Calculated properties

Calculations on NaLuO2 (R-3m) with r2SCAN+rVV10 yield a formation energy per atom of -3.11 eV per atom. With HSE06, we obtain for K2PdC2 (P-3m1) a calculated energy band gap of 2.27 eV. In experiments on it, the optical gap is 2.55 eV (at the absorption edge's inflection point, at an unstated temperature, by diffuse reflectance, on a powder). Calculations on CaScO2 (R-3m) with r2SCAN yield a √⟨v_F²⟩ of 6.01 10⁵ m/s. Calculations on NaCaSb (P4/nmm) with r2SCAN+rVV10 yield a crystallographic density Dx of 3.54 g/cc and a cohesive energy per atom of 2.99 eV per atom.